Computed values

Q: What does LDA give for tetragonal LaSiGeNbO₈ (I4̄m2, tetragonal)?
A: The effective mass of electrons is 2.56 m0.

Task: estimate the PBEsol result for 21R-SiC (+4.5% uniaxial strain along [0001]).
Answer: effective mass of electrons 0.53 m0
When unstrained SiC (alpha, wurtzite, P63mc) is measured, the electron mass is 0.6 m_e (300 K).

Q: What does PBE give for trigonal CdZn₂S₃ (P3m1, trigonal) (-1.6% biaxial strain in the (0001) plane)?
A: The effective mass of electrons is 0.16 m0.

Q: What does PBEsol give for orthorhombic SnSiO₄ (Cmmm, orthorhombic) (+2% biaxial strain in the (001) plane)?
A: The effective mass of electrons is 0.26 m0.

Task: estimate the PBEsol result for cubic perovskite YAlO3 (Pm-3m).
Answer: effective mass of electrons 0.45 m0

Q: What does rev-vdW-DF2 give for monoclinic SnGe₃SSe₃ (Pm, monoclinic) (at 2 GPa)?
A: The effective mass of electrons is 0.19 m0.

Q: What does r2SCAN give for maricite NaMnPO₄ (Pnma, orthorhombic) (-1.5% biaxial strain in the (100) plane, other dimensions held) (remark: not the ground state)?
A: The effective mass of electrons is 0.47 m0.

Task: estimate the PBE result for rhombohedral MgZn₄O₅ (R3m, rhombohedral) (+3% biaxial strain in the (0001) plane).
Answer: effective mass of electrons 0.16 m0

Q: What does r²SCAN+D3(BJ) give for CdPbTe2 (P3m1)?
A: The effective mass of electrons is 0.32 m0.

Task: estimate the LDA result for monoclinic PbSn₃O₄ (Cm, monoclinic) (at 1 GPa).
Answer: effective mass of electrons 0.25 m0

Task: estimate the mBJ result for tetragonal Li₄NaF₅ (I4/mmm, tetragonal) (+2.25% shear strain between [001] and [100]).
Answer: effective mass of electrons 0.83 m0

Q: What does PBE give for hexagonal CdS (P6₃mc, hexagonal) (on the lattice of CdSe)?
A: The effective mass of electrons is 0.10 m0.
In experiments on unstrained CdS (P63mc), the electron mass is 0.2 m_e (0 K).

Task: estimate the GFN1-xTB (tight binding) result for a freestanding sheet of PtSe₂ (+1% uniaxial strain in its plane, at right angles to a shortest lattice vector, other dimensions held) (remark: doubtful).
Answer: effective mass of electrons 0.45 m0

Task: estimate the LDA result for AlS (P63mc).
Answer: effective mass of electrons 0.55 m0

Q: What does r2SCAN give for tetragonal ZnHgSe₂ (P4̄m2, tetragonal)?
A: The effective mass of electrons is 0.05 m0.

Task: estimate the PBEsol result for ilmenite-type ZnTiO3 (R-3) (remark: doubtful).
Answer: effective mass of electrons 3.26 m0

Q: What does PBE give for orthorhombic SnSi₃O₈ (Cmmm, orthorhombic)?
A: The effective mass of electrons is 0.34 m0.

Task: estimate the PBEsol result for triclinic Ca₂MgH₄P₂O₁₀ (P1̄, triclinic).
Answer: effective mass of electrons 0.47 m0

Q: What does PBE give for Pb2ZrTiO6 (P4/mmm) (remark: doubtful)?
A: The effective mass of electrons is 0.80 m0.

Q: What does LDA give for cubic HfO₂?
A: The effective mass of electrons is 0.77 m0.

Task: estimate the SCAN result for rhombohedral YIn₂AlO₆ (R3, rhombohedral) (+1.6% uniaxial strain along [0001], other dimensions held).
Answer: effective mass of electrons 0.32 m0

Task: estimate the LDA (VWN) result for tetragonal Li₆HgO₄ (P4₂/nmc, tetragonal).
Answer: effective mass of electrons 0.54 m0

Task: estimate the r2SCAN result for orthorhombic KScZr₂O₆ (Amm2, orthorhombic) (on the lattice of KScTi2O6) (remark: doubtful).
Answer: effective mass of electrons 1.68 m0

Q: What does PBEsol give for monoclinic SnGeTe₂ (Cm, monoclinic) (remark: doubtful: the gap is so narrow that the bands may be inverted)?
A: The effective mass of electrons is 0.11 m0.

Q: What does r2SCAN give for trigonal GaBN₂ (P3m1, trigonal)?
A: The effective mass of electrons is 0.36 m0.

Q: What does GFN1-xTB (tight binding) give for monoclinic Si₂GeN₄ (P2₁/m, monoclinic) (-1.2% biaxial strain in the (100) plane)?
A: The effective mass of electrons is 1.26 m0.

Q: What does PBE give for In3Li5O4 (Pm)?
A: The effective mass of electrons is 0.68 m0.

Task: estimate the WC result for RbLaAu4O8 (I-4) (-2.4% biaxial strain in the (001) plane) (remark: doubtful: the k-points may have missed a band edge, or a crossing of bands).
Answer: effective mass of electrons 1.17 m0

Task: estimate the PBEsol result for monoclinic HfSn₂N₄ (Pm, monoclinic).
Answer: effective mass of electrons 0.22 m0

Task: estimate the mBJ result for rhombohedral ScBiAl₂O₆ (R3, rhombohedral) (+1.6% uniaxial strain along [0001]).
Answer: effective mass of electrons 0.80 m0

Task: estimate the r2SCAN result for defect chalcopyrite CdGa₂Se₄ (+3% biaxial strain in the (001) plane).
Answer: effective mass of electrons 0.17 m0
In the lab, unstrained CdGa2Se4 (I-4) shows an electron mass of 0.14 m_e (single crystal, 13 K, analysis of measured exciton spectra).

Task: estimate the PBEsol result for orthorhombic Pb₂BiTaO₆ (Amm2, orthorhombic) (-2.25% biaxial strain in the (001) plane, other dimensions held).
Answer: effective mass of electrons 0.49 m0